Calculated properties

Q: What does PET-OMat-S (machine-learned potential) give for ScIn3C2S2 (space group R-3m)?
A: The shear modulus (Hill average) is 59.06 GPa, the Young's modulus (Hill average) is 148.8 GPa, the elastic constant C11 is 191.5 GPa, the elastic constant C12 is 55.79 GPa, the elastic constant C13 is 59.68 GPa and the elastic constant C33 is 196.5 GPa.

Task: estimate the DFT-PBEsol result for a neutral Ta antisite on the W site (TaW) (site 2 of 2) in orthorhombic W3TaTi2N6 (space group Pmm2) (24-atom cell, chemical potentials of the pure elements).
Answer: defect formation energy -1.7 eV

Q: What does DFT (LDA) give for S at the O position (SO) (site 1 of 4) in Zn2SiO4-V (space group Imma) (site fraction 1/16) (remark: doubtful: it includes the strain energy of another functional's geometry)?
A: The substitution energy is 4.7 eV.

Task: estimate the DFT-HSE06 result for the (010) surface of NbW2Mo3 (space group Cmmm) (9.5 Å film).
Answer: density of states within about 0.2 eV of the Fermi level 1.062 states/eV per atom

Q: What does DFT-PBEsol give for monoclinic Au8Pd2Y (space group C2/m)?
A: The elastic Debye temperature is 186.8 K.

Task: estimate the DFT-r2SCAN result for C at the B position (CB) in CrB-type WB (site fraction 1/14).
Answer: substitution energy 2.9 eV

Q: What does DFT-HSE06 give for the tetragonal MnGe2 (1 0 1) surface (space group I4/mcm) (13.2-Å-thick slab)?
A: The work function is 4.3 eV.

Q: What does DFT-r2SCAN give for the (110) surface of Y8Zn2In (space group C2/m) (4.8 Å film)?
A: The density of states within about 0.2 eV of the Fermi level is 1.356 states/eV per atom.

Task: estimate the DFT-PBEsol result for the orthorhombic AlGa2N3 (1 1 0) surface (space group C2221) (8.5-Å-thick slab).
Answer: electron affinity 5.7 eV

Task: estimate the r2SCAN+rVV10 result for trigonal CoTeS (space group P3m1).
Answer: volume 19 Å³ per atom

Task: estimate the PET-OMat-S (machine-learned potential) result for the tetragonal Ni8Ru (1 0 0) surface (space group I4/mmm) (11.2-Å-thick slab).
Answer: surface energy 2.3 J/m²

Task: estimate the r2SCAN+rVV10 result for As at the S position (AsS) (next to 3 Mo) in hexagonal TaMoS4 (space group P-6m2) (site fraction 1/16).
Answer: density of states within about 0.4 eV of the Fermi level 0.487 states/eV per atom

Q: What does DFT-r2SCAN give for the (110) surface of Fe4Co3Pd (space group I41/amd) (6.1 Å film)?
A: The calculated band gap is 0.0 eV.

Task: estimate the DFT-HSE06 result for the rhombohedral CrLiSe2 (11-20) surface (space group R-3m) (7.3-Å-thick slab).
Answer: net moment 0.8 μB per atom

Task: estimate the DFT (LDA) result for orthorhombic Ni2ZrSi2 (space group Fmmm).
Answer: density of states within about 0.4 eV of the Fermi level 0.588 states/eV per atom

Task: estimate the PET-OMat-S (machine-learned potential) result for orthorhombic Sn2In3Ni5 (space group Cmcm).
Answer: energy of formation -0.2 eV per atom

Task: estimate the DFT-HSE06 result for the orthorhombic IrSbS (1 0 0) surface (space group Pca21) (6.0-Å-thick slab).
Answer: calculated band gap 0.9 eV

Q: What does DFT-r2SCAN give for a neutral Si self-interstitial (Si_i) in monoclinic Al3Mn2Si2 (space group Cm) (supercell of 35 atoms) (remark: doubtful: a label or description may not fit the structure that was computed)?
A: The largest shift of a host atom is 2.671 Å.

Task: estimate the BEEF-vdW result for Al at the Ni position (AlNi) in tetragonal NiTi2B2 (space group P4/mbm) (site fraction 1/8) (remark: doubtful: it includes the strain energy of another functional's geometry).
Answer: substitution energy 0.0 eV

Q: What does BLYP give for rhombohedral AlScLa2O6 (space group R3)?
A: The calculated widest gap near the Fermi level is 4.190 eV and the calculated gap between filled and empty levels is 4.190 eV.

Task: estimate the DFT (LDA) result for KNaTaNbS6 (space group P1) (remark: doubtful: it includes the strain energy of another functional's geometry).
Answer: energy of formation -1.1 eV per atom

Task: estimate the PET-OMAD-S+D3(BJ) (machine-learned potential) result for rhombohedral Au3Na2KP2 (space group R-3m).
Answer: shear modulus (Hill average) 17.58 GPa, Young's modulus (Hill average) 46.47 GPa, elastic constant C11 66.32 GPa, elastic constant C12 33.24 GPa, elastic constant C13 27.66 GPa and elastic constant C33 81.70 GPa

Q: What does PBEsol+D3 give for tetragonal ordered Mg0.4Cd0.2Zn0.4Se (space group I-4m2)?
A: The mean electron mass is 0.13 electron masses.

Q: What does r2SCAN+D3(BJ) give for the rhombohedral ScNa2O6I (11-20) surface (space group R-3) (8.2-Å-thick slab)?
A: The surface energy is 1.7 J/m².

Q: What does SevenNet-0 (machine-learned potential) give for the tetragonal AgAuMn (1 0 0) surface (space group I4mm) (6.6-Å-thick slab)?
A: The surface energy is 1.1 J/m².

Q: What does DFT-r2SCAN give for Pb at the Sb position (PbSb) in tetragonal ordered SrPd2P1.5Sb0.5 (space group P-4m2) (site fraction 1/4)?
A: The substitution energy is 0.6 eV.

Task: estimate the r2SCAN+D3(BJ) result for In at the Ti position (InTi) in tetragonal TiCu2Rb2S4 (space group P42/mcm) (site fraction 1/4) (remark: doubtful: the moment doesn't fit the electron count, so bands are partly filled on this k-mesh).
Answer: net spin moment of the cell 0.856 μB and largest spin moment on one atom 0.092 μB

Task: estimate the DFT-r2SCAN result for the rhombohedral ordered Hg0.5Zn0.5O (11-20) surface (space group R-3m) (8.0-Å-thick slab).
Answer: mean distance to the nearest neighbour 1.975 Å, distance between the film's outermost nuclei 6.627 Å and shortest distance between two atoms 1.932 Å

Q: What does rVV10 give for Mn substituting for W in 2H-WTe2 (space group P63/mmc) (1 in 8)?
A: The net spin moment of the cell is 1 μB and the largest spin moment on one atom is 1.870 μB.

Task: estimate the DFT-PBEsol result for Sn at the In position (SnIn) (site 3 of 3) in orthorhombic In5La3 (space group Cmcm) (site fraction 1/20).
Answer: density of states within about 0.4 eV of the Fermi level 0.733 states/eV per atom

Task: estimate the rMS-RPBEl result for the tetragonal TaLaO4 (1 0 1) surface (space group I41/a) (14.6-Å-thick slab) (remark: doubtful: it includes the strain energy of another functional's geometry).
Answer: surface energy 0.7 J/m²

Q: What does DFT-PBEsol give for cubic Mg2Ge?
A: The shear modulus (Hill average) is 42.79 GPa, the Young's modulus (Hill average) is 101.3 GPa, the elastic constant C11 is 113.0 GPa, the elastic constant C12 is 23.71 GPa, the elastic constant C44 is 41.61 GPa and the Poisson's ratio (Hill average) is 0.184.
As measured, it has a shear modulus of 46.8 GPa (Voigt average from measured stiffnesses), a C11 of 117.9 GPa, a C12 of 23 GPa and a C44 of 46.5 GPa (sound velocities).